Experimentally, Mg0.5Zn0.5O (alloy, P63mc) has a band gap of 4.5 eV (film). HSE06@PBE predicts that ordered Mg0.5Zn0.5O (R3m, no. 160) (+1.2% uniaxial strain along [11-20]) has a theoretical smallest direct gap of 3.307 eV. r²SCAN predicts that InCl (Cmcm) (+1.2% uniaxial strain along [010]) has a theoretical smallest direct gap of 1.276 eV. B3LYP predicts that titanium orthosilicate (Cmmm, no. 65) (+3% biaxial strain in the (001) plane, other dimensions held) has a theoretical smallest direct gap of 3.004 eV. HSE06 gives ordered Cd0.5Hg0.5S (P3m1, no. 156) a theoretical smallest direct gap of 1.134 eV. rev-vdW-DF2 gives a 2D sheet of ordered Hf0.75Ti0.25Se2 (-0.5% uniaxial strain in its plane, at right angles to a shortest lattice vector) (remark: doubtful: the gap is so narrow that the bands may be crossed or inverted) a theoretical smallest direct gap of 0.144 eV. In experiments on Se (P3121), the smallest direct gap is 1.95 eV (at an unstated temperature). PBEsol predicts that selenium (P3121, no. 152) has a theoretical smallest direct gap of 0.415 eV. rSCAN predicts that ordered W0.5Mo0.5O3 (P4mm, no. 99) (+0.75% biaxial strain in the (001) plane) has a theoretical smallest direct gap of 0.331 eV. Measurements on InN (wurtzite, P63mc) find a band gap of 0.7 eV (298 K, approximate). PBE0 predicts that indium nitride (P-6m2, no. 187) (started as P-6m2) has a theoretical smallest direct gap of 0.349 eV. HSE06@PBE predicts that RbAgO (I4/mmm, no. 139) (-1% biaxial strain in the (001) plane) has a theoretical smallest direct gap of 3.022 eV. HSE06@PBE predicts that YGaAlN3 (P21, no. 4) (+1.6% uniaxial strain along [010]) has a theoretical smallest direct gap of 4.067 eV. TASK predicts that Ga2AlAs3 (P3m1, no. 156) (-0.8% biaxial strain in the (10-10) plane) has a theoretical smallest direct gap of 1.578 eV. rev-vdW-DF2 predicts that HfGe (F-43m, no. 216) (remark: doubtful: the gap is so narrow that the bands may be crossed or inverted) has a theoretical smallest direct gap of 0.128 eV. HSE06@PBE gives K2AgSbBr6 (Fm-3m) (at 2 GPa) a theoretical smallest direct gap of 2.688 eV. HSE03 gives AgCuAl2S4 (I-4, no. 82) a theoretical smallest direct gap of 2.699 eV. HSE06@PBE predicts that ordered ZnS0.5Se0.5 (P3m1, no. 156) (+3% uniaxial strain along [11-20]) has a theoretical smallest direct gap of 2.348 eV. HSE06@PBE gives KInP2S7 (C2, no. 5) (-3% biaxial strain in the (010) plane) a theoretical smallest direct gap of 3.132 eV. HSE06@PBE gives Sn2SbS2Br3 (Cmc21, no. 36) a theoretical smallest direct gap of 1.574 eV. HSE06@PBE gives Na2Be3S4 (P-6m2) (-1.2% biaxial strain in the (0001) plane) a theoretical smallest direct gap of 3.409 eV. GW (G0W0 from PBE) predicts that Rb2PtC2 (P-3m1, no. 164) has a theoretical smallest direct gap of 1.561 eV. HSE06@PBE predicts that a 2D sheet of HfSSe has a theoretical smallest direct gap of 1.623 eV. In the lab, In0.5Al0.5P (alloy, F-43m) shows a smallest direct gap of 2.69 eV (film, 5 K). PBE gives ordered In0.5Al0.5P (P3m1, no. 156) a theoretical smallest direct gap of 1.639 eV. As measured, SiO2 (P42/mnm) has an optical gap of 8.75 eV (single crystal, 290 K, optical absorption threshold). HSE06@PBE predicts that seifertite (silica) (Pbcn, no. 60) has a theoretical smallest direct gap of 7.313 eV. HSE06 gives Sn2GeSeTe2 (P-3m1, no. 164) (-0.5% biaxial strain in the (10-10) plane) a theoretical smallest direct gap of 0.241 eV. PBE0@PBE predicts that Ba2BiTaS6 (Fm-3m) (at 4 GPa) has a theoretical smallest direct gap of 2.541 eV.